Calculated properties

CuPN2(110) in I-42d, 9.3 Å thick film; HSE06; theoretical lowest direct band-gap energy E_dir 3.200 eV
ordered In0.5Al0.5N(11-20) in P3m1, 9.9 Å thick film; PBEsol; specific surface energy 1.47 J m-2
6H-SiC in P63mc, neutral C-on-Si antisite (site 1 of 3), 48-atom cell; HSE06; theoretical widest DOS gap near the Fermi level EF 2.412 eV; theoretical HOMO-LUMO energy gap ΔEHL 2.412 eV; vs experimental value: undoped SiC (6-layer polytype, P63mc): band gap 3.02 eV (an indirect gap, less the exciton's binding energy, at 4.2 K, by photoluminescence)
tellurium in Pm-3m; r2SCAN; density of electronic states g(E) within roughly 0.2 eV on either side of the Fermi level 0.513 states/eV per atom; Fermi velocity averaged over the Fermi surface 16.72 10⁵ m/s
HfSnS2Se2 in Pm; PET-OMAD-S+D3(BJ) (machine-learned potential); bulk modulus B0 43 GPa
ordered In0.5Ga0.5Se in Cm, sheet, thickness of 4 layers; r2SCAN+rVV10; cleavage energy Ecl 0.39 J m-2
MoW2O9 in P-3m1; PBE (remark: doubtful: it includes the strain energy of another functional's geometry); E_form -2.02 eV/atom
Ti3VO8 in C2/m; PBEsol; average distance from Ti to its 6 nearest neighbors 1.954 Å